First-principles data

Task: estimate the r2SCAN meta-GGA result for In3Ni2 in P-3m1, no. 164 (temperature: 600 K) (remark: metallic, and in good metals electrons carry most of the heat; by r2SCAN, their part is 100 W/(m K) at 300 K; the lattice part leaves out scattering by electrons, so may be too high).
Answer: lattice thermal conductivity (a) 1.5 W/(m K), lattice thermal conductivity (b) 1.5 W/(m K) and lattice thermal conductivity (c) 2.1 W/(m K)

Task: estimate the r2SCAN meta-GGA result for barium platinate (BaPtO3) in P6_3mc, no. 186 (temperature: 300 K).
Answer: lattice thermal conductivity 10 W/(m K), isotopically pure lattice thermal conductivity 10 W/(m K), lattice thermal conductivity in 100 nm grains 8.0 W/(m K), lattice thermal diffusivity 4.8 mm²/s, isochoric heat capacity 2.10 MJ/(m³ K) and heat capacity weighted anharmonic linewidth percent of frequency 1.5

Q: What does r2SCAN meta-GGA give for CuHo2Ge4O12 in P-1, no. 2 (temperature: 600 K)?
A: The lattice thermal conductivity (a) is 2.1 W/(m K), the lattice thermal conductivity (b) is 2.2 W/(m K) and the lattice thermal conductivity (c) is 2.0 W/(m K).

Task: estimate the r2SCAN meta-GGA result for MnThSe3 in Cmcm (at 300 K).
Answer: lattice thermal conductivity 1.1 W/(m K), isotopically pure lattice thermal conductivity 1.1 W/(m K), lattice thermal conductivity in 100 nm grains 0.93 W/(m K), lattice thermal diffusivity 0.68 mm²/s, isochoric heat capacity 1.66 MJ/(m³ K) and heat capacity weighted anharmonic linewidth percent of frequency 6.6

Q: What does r²SCAN+rVV10 give for YH2Br in P-3m1, no. 164 (temperature: 600 K)?
A: The lattice thermal conductivity is 4.1 W/(m K), the isotopically pure lattice thermal conductivity is 4.1 W/(m K), the lattice thermal conductivity in 100 nm grains is 3.3 W/(m K), the lattice thermal diffusivity is 1.9 mm²/s, the isochoric heat capacity is 2.15 MJ/(m³ K) and the heat capacity weighted anharmonic linewidth percent of frequency is 4.2.

Q: What does r²SCAN+rVV10 give for thorium diselenide (ThSe2) in Pnma, no. 62 (temperature: 600 K)?
A: The lattice thermal conductivity (a) is 0.95 W/(m K), the lattice thermal conductivity (b) is 0.83 W/(m K) and the lattice thermal conductivity (c) is 0.84 W/(m K).

Task: estimate the r2SCAN meta-GGA result for luberoite (Pt5Se4) (temperature: 600 K) (remark: metallic, and in good metals electrons carry most of the heat; by PBEsol, their part is 33 W/(m K) at 300 K; the lattice part leaves out scattering by electrons, so may be too high).
Answer: lattice thermal conductivity 4.3 W/(m K), isotopically pure lattice thermal conductivity 4.3 W/(m K), lattice thermal conductivity in 100 nm grains 3.0 W/(m K), lattice thermal diffusivity 2.0 mm²/s, isochoric heat capacity 2.18 MJ/(m³ K) and heat capacity weighted anharmonic linewidth percent of frequency 1.1

Task: estimate the r2SCAN meta-GGA result for BiIrZr in F-43m, no. 216 (temperature: 600 K).
Answer: lattice thermal conductivity 6.0 W/(m K), isotopically pure lattice thermal conductivity 6.0 W/(m K), lattice thermal conductivity in 100 nm grains 3.8 W/(m K), lattice thermal diffusivity 3.2 mm²/s, isochoric heat capacity 1.84 MJ/(m³ K) and heat capacity weighted anharmonic linewidth percent of frequency 1.1

Q: What does r2SCAN meta-GGA give for HfLa2O5 in Cmcm, no. 63 (temperature: 300 K)?
A: The lattice thermal conductivity (a) is 6.2 W/(m K), the lattice thermal conductivity (b) is 3.9 W/(m K) and the lattice thermal conductivity (c) is 6.6 W/(m K).

Task: estimate the r²SCAN+rVV10 result for MgInAlTe4 in I-4 (at 300 K).
Answer: lattice thermal conductivity (a) 3.4 W/(m K), lattice thermal conductivity (b) 3.4 W/(m K) and lattice thermal conductivity (c) 3.7 W/(m K)

Task: estimate the r2SCAN meta-GGA result for palladium metaarsenate (PdAs2O6) in P-31m, no. 162 (temperature: 600 K).
Answer: lattice thermal conductivity 9.5 W/(m K), isotopically pure lattice thermal conductivity 9.5 W/(m K), lattice thermal conductivity in 100 nm grains 6.8 W/(m K), lattice thermal diffusivity 2.7 mm²/s, isochoric heat capacity 3.53 MJ/(m³ K) and heat capacity weighted anharmonic linewidth percent of frequency 1.8

Q: What does r2SCAN meta-GGA give for Zn3MgO4 in Cm, no. 8 (temperature: 300 K)?
A: The lattice thermal conductivity is 28 W/(m K), the isotopically pure lattice thermal conductivity is 31 W/(m K), the lattice thermal conductivity in 100 nm grains is 14 W/(m K), the lattice thermal diffusivity is 10 mm²/s, the isochoric heat capacity is 2.74 MJ/(m³ K) and the heat capacity weighted anharmonic linewidth percent of frequency is 0.92.

Q: What does r2SCAN meta-GGA give for GaIn3O6 in R-3, no. 148 (temperature: 300 K)?
A: The lattice thermal conductivity is 12 W/(m K), the isotopically pure lattice thermal conductivity is 12 W/(m K), the lattice thermal conductivity in 100 nm grains is 6.0 W/(m K), the lattice thermal diffusivity is 4.4 mm²/s, the isochoric heat capacity is 2.67 MJ/(m³ K) and the heat capacity weighted anharmonic linewidth percent of frequency is 2.0.

Task: estimate the r²SCAN+U result for α-cobalt sulfate (temperature: 300 K).
Answer: lattice thermal conductivity 6.5 W/(m K), isotopically pure lattice thermal conductivity 6.5 W/(m K), lattice thermal conductivity in 100 nm grains 4.9 W/(m K), lattice thermal diffusivity 2.7 mm²/s, isochoric heat capacity 2.41 MJ/(m³ K) and heat capacity weighted anharmonic linewidth percent of frequency 2.0

Q: What does r²SCAN+U give for La2TiVO6 in P21/c (at 600 K)?
A: The lattice thermal conductivity is 2.6 W/(m K), the isotopically pure lattice thermal conductivity is 2.6 W/(m K), the lattice thermal conductivity in 100 nm grains is 2.0 W/(m K), the lattice thermal diffusivity is 0.83 mm²/s, the isochoric heat capacity is 3.14 MJ/(m³ K) and the heat capacity weighted anharmonic linewidth percent of frequency is 5.4.

Q: What does r2SCAN meta-GGA give for WIn6O12 in R-3, no. 148 (temperature: 300 K)?
A: The lattice thermal conductivity is 3.5 W/(m K), the isotopically pure lattice thermal conductivity is 3.5 W/(m K), the lattice thermal conductivity in 100 nm grains is 2.6 W/(m K), the lattice thermal diffusivity is 1.3 mm²/s, the isochoric heat capacity is 2.64 MJ/(m³ K) and the heat capacity weighted anharmonic linewidth percent of frequency is 3.9.

Q: What does r2SCAN meta-GGA give for Na2GeTeO6 in P-31c (at 300 K)?
A: The lattice thermal conductivity is 8.1 W/(m K), the isotopically pure lattice thermal conductivity is 8.2 W/(m K), the lattice thermal conductivity in 100 nm grains is 5.5 W/(m K), the lattice thermal diffusivity is 3.1 mm²/s, the isochoric heat capacity is 2.57 MJ/(m³ K) and the heat capacity weighted anharmonic linewidth percent of frequency is 1.4.

Q: What does r²SCAN+rVV10 give for SnO in Pmn21 (at 300 K)?
A: The lattice thermal conductivity is 13 W/(m K), the isotopically pure lattice thermal conductivity is 14 W/(m K), the lattice thermal conductivity in 100 nm grains is 6.4 W/(m K), the lattice thermal diffusivity is 7.2 mm²/s, the isochoric heat capacity is 1.86 MJ/(m³ K) and the heat capacity weighted anharmonic linewidth percent of frequency is 1.5.

Q: What does r²SCAN+U give for pyroxene-type iron metagermanate (temperature: 300 K)?
A: The lattice thermal conductivity (a) is 6.5 W/(m K), the lattice thermal conductivity (b) is 6.2 W/(m K) and the lattice thermal conductivity (c) is 8.9 W/(m K).

In experiments on Te (P3121), the thermal conductivity is 1.96 W/(m K) (in the basal plane, 300 K, handbook value) and the thermal conductivity is 3.38 W/(m K) (trigonal, single crystal, along c, 298 K).
Task: estimate the r²SCAN+rVV10 result for trigonal tellurium (temperature: 300 K).
Answer: lattice thermal conductivity (a) 1.2 W/(m K), lattice thermal conductivity (b) 1.2 W/(m K) and lattice thermal conductivity (c) 2.5 W/(m K)

Task: estimate the r2SCAN meta-GGA result for WCa2SrO6 in R3, no. 146 (temperature: 300 K).
Answer: lattice thermal conductivity 3.6 W/(m K), isotopically pure lattice thermal conductivity 3.6 W/(m K), lattice thermal conductivity in 100 nm grains 2.5 W/(m K), lattice thermal diffusivity 1.6 mm²/s, isochoric heat capacity 2.31 MJ/(m³ K) and heat capacity weighted anharmonic linewidth percent of frequency 3.0

Task: estimate the r2SCAN meta-GGA result for BaP10 in Cmc21 (at 300 K).
Answer: lattice thermal conductivity 2.4 W/(m K), isotopically pure lattice thermal conductivity 2.4 W/(m K), lattice thermal conductivity in 100 nm grains 2.0 W/(m K), lattice thermal diffusivity 1.6 mm²/s, isochoric heat capacity 1.53 MJ/(m³ K) and heat capacity weighted anharmonic linewidth percent of frequency 1.2

Task: estimate the r²SCAN+U result for VTaO4 in P2/c, no. 13 (temperature: 300 K).
Answer: lattice thermal conductivity (a) 12 W/(m K), lattice thermal conductivity (b) 9.4 W/(m K) and lattice thermal conductivity (c) 15 W/(m K)

Q: What does r2SCAN meta-GGA give for Pr3AsS5Cl2 in Cc, no. 9 (temperature: 600 K)?
A: The lattice thermal conductivity is 0.64 W/(m K), the isotopically pure lattice thermal conductivity is 0.64 W/(m K), the lattice thermal conductivity in 100 nm grains is 0.57 W/(m K), the lattice thermal diffusivity is 0.39 mm²/s, the isochoric heat capacity is 1.65 MJ/(m³ K) and the heat capacity weighted anharmonic linewidth percent of frequency is 5.9.